Calculated properties

[r2SCAN0] monazite-type SrCrO4, at the r²SCAN equilibrium geometry: calculated band gap = 5.27 eV; vs expt.: band gap = 2.45 eV (monazite-type, optical absorption)
[RPBE] Ce3Pd3Bi4 (space group I-43d): calculated least direct gap = 0.16 eV